DFT results

Formula & Symmetry & experimental value & Method & Result \\
\hline
GaAlO3 & Cm & - & GLLB-SC & directionally averaged hole effective mass (harmonic mean) 5.121 m0 \\
antimony(III) telluride & C2/m, No. 12 & Sb2Te3 (R-3m): volume = 31.97 Å³/atom (302 K, diffraction) & LDA & volume per atom 30 Å³/atom \\